Crystal; Symmetry; System; Method; Remark; Result; observed
V₄MnAl; P4/mmm; Zr(V) defect (next to 4 Al, 1 Mn and 9 V), 1 of 16 replaced; DFT-r2SCAN; -; "lattice constant a 2.962 Å; lattice constant c 9.192 Å; mean distance from the doped site to its 14 nearest neighbours 2.869 Å; change in volume per atom 3.193 %"; -
CdF₂; P4₂/mnm; -; DFT-r2SCAN; -; "lattice constant a 5.103 Å; lattice constant c 3.516 Å"; -
Pd5Sn2; C2/c; Bi substituting for Sn, 1 in 8; DFT-r2SCAN; -; "lattice constant a 8.707 Å; lattice constant b 12.56 Å; lattice constant c 5.713 Å; mean distance from the doped site to its 10 nearest neighbours 2.830 Å; change in volume per atom 0.683 %"; -
TaSi₂; P3₂12; Sn(Ta) defect, 1 of 9 replaced; DFT-r2SCAN; -; "lattice constant a 4.788 Å; lattice constant c 6.673 Å; mean distance from the doped site to its 10 nearest neighbours 2.829 Å; change in volume per atom 2.491 %"; -
In₃Ga₂Al₃As₈; P222; -; DFT-r2SCAN; -; "lattice constant a 5.824 Å; lattice constant b 5.835 Å; lattice constant c 11.68 Å"; -
CuZn₁₅; P-6m2; -; DFT-r2SCAN; -; "lattice constant a 5.509 Å; lattice constant c 8.392 Å"; -
Mo₄S₄Se₃Te; P1; I(S) defect (site 1 of 4), 1 of 8 replaced; r²SCAN+D3(BJ); -; "lattice constant a 3.291 Å; lattice constant b 5.693 Å; lattice constant c 13.67 Å; mean distance from the doped site to its 3 nearest neighbours 2.780 Å; change in volume per atom 3.632 %"; -
Cr₁₅Co; Pm-3m; -; DFT-r2SCAN; doubtful; lattice constant a 5.896 Å; -
Al₅PSb₂As₂; P1; -; DFT-r2SCAN; -; "lattice constant a 4.122 Å; lattice constant b 5.834 Å; lattice constant c 10.91 Å"; -
Ca₅Ge₃O₁₁; P-1; Sn(Ge) defect (site 2 of 3), 1 of 6 replaced; DFT-HSE06; -; "lattice constant a 7.043 Å; lattice constant b 7.035 Å; lattice constant c 11.09 Å; mean distance from the doped site to its 4 nearest neighbours 1.947 Å; change in volume per atom 1.639 %"; -
Heusler ScCu₂Al; -; -; DFT-r2SCAN; -; lattice constant a 6.165 Å; a = 6.199 Å
Zn₂PBr; P-4m2; Se(Br) defect, 1 of 8 replaced; DFT-r2SCAN; -; "lattice constant a 4.000 Å; lattice constant c 5.734 Å; mean distance from the doped site to its 4 nearest neighbours 2.449 Å; change in volume per atom -1.258 %"; -